Calculated properties

crystal  space group  case  functional  remark  result  observed
C15H7Cl2N4O2  P21/c  at 1 GPa  DFT (LDA)  -  directionally averaged hole effective mass (harmonic mean) 0.999 m_e  -
C16H10HgN4S4  C2  -1.6% equibiaxial strain in (001)  PET-OMAD-S+D3(BJ) (machine-learned potential)  -  atomic volume 11.2 Å³/atom  unstrained C16H10HgN4S4 (C2): volume = 12.51 Å³/atom (105 K, diffraction)
CaSb  P63/mmc  +1.5% equibiaxial strain in (0001)  hybrid DFT (HSE06)  doubtful  E(ε) − E(0) 3.950 meV atom⁻¹  -
CdSbTe2Cl  C2/m  -  hybrid DFT (HSE06)  -  θ_D from the mean sound velocity 149.5 K  -
Nb2W2CN2  Imm2  -  SevenNet-0 (machine-learned potential)  -  heat of formation -0.49 eV per atom  -
BaCaP  P4/nmm  -  DFT-PBEsol  -  density of states within about 0.2 eV of the Fermi energy 1.101 states/eV per atom  -
CaRhFeAsP  Imm2  -  PET-OMat-S (machine-learned potential)  -  heat of formation -0.76 eV per atom  -
KCaHgSb  P-43m  -  DFT-PBEsol  -  lowest ω_opt(Γ) (< 0 if imaginary) 29.62 1/cm; birefringence n_∥ − n_⊥ relative to the optic axis 0.000  -